Calculated properties

| Compound | Space group | System | observed | Functional | Volume [Å³/atom] |
|---|---|---|---|---|---|
| cesium cadmium iodide Cs2CdI4 | #36 | - | Cs2CdI4 (P21/m): volume = 48.66 Å³/atom (295 K, diffraction) | r²SCAN+rVV10 | 52 |
| Li2VSiO5 | #129 | - | volume = 9.98 Å³/atom (293 K, diffraction) | r²SCAN+U | 10 |
| Lu-Ni-Zn compound LuNi3Zn2 | #191 | - | - | r2SCAN meta-GGA | 14 |
| Na3GaGeO5 | #33 | - | - | r²SCANh | 13 |
| calcium ferrite-type SrSc2O4 | - | - | - | r2SCAN meta-GGA | 12 |
| Co2Mn2O5(OH)3 | #1 | - | - | r²SCAN+rVV10 | 8 |
| AgZnPS4 | #33 | - | volume = 20.59 Å³/atom (diffraction) | r2SCAN meta-GGA | 21 |
| manganese zirconium chloride MnZrCl6 | #148 | - | - | r²SCAN+U | 30 |
| gadolinium platinum aluminum silicide Gd2PtAl6Si4 | #166 | - | volume = 19.64 Å³/atom (293 K, diffraction) | GGA-PBE | 20 |
| Mn-Be compound MnBe | #221 | - | - | r2SCAN meta-GGA | 10 |
| sodium silver sulfide NaAgS | #70 | - | - | r2SCAN meta-GGA | 23 |
| cesium thallium telluride CsTl3Te4 | #124 | no spin | - | r²SCAN+rVV10 | 36 |
| lithium europium antimonide Li4EuSb2 | #166 | - | - | r²SCAN+rVV10 | 22 |
| cesium nickel oxide CsNiO2 | #15 | - | - | r2SCAN meta-GGA | 22 |
| gadolinium zinc telluride Gd2ZnTe4 | #227 | - | - | r2SCAN meta-GGA | 34 |
| Mn3Si | P63/mmc | - | Mn3Si (Fm-3m): volume = 11.67 Å³/atom (diffraction) | GGA-PBE | 11 |
| Li-Rh compound Li7Rh | #35 | - | - | r2SCAN meta-GGA | 16 |
| RbNiPO4 | #33 | - | - | r²SCAN+U | 15 |
| HfBe | Pm-3m | - | - | r2SCAN meta-GGA | 15 |
| MnCoP | P-62m | - | MnCoP (Pnma): volume = 11.63 Å³/atom (diffraction) | GGA-PBE | 11 |
| NaRh2O3(OH) | #11 | no spin | - | r2SCAN meta-GGA | 10 |
| NbTe2Cl6 | #12 | - | - | r²SCAN+rVV10 | 30 |
| lithium cadmium silicide Li2CdSi | #166 | - | - | r2SCAN meta-GGA | 16 |
| rubidium iron palladium selenide Rb2FePd2Se4 | #69 | - | - | r²SCAN+rVV10 | 26 |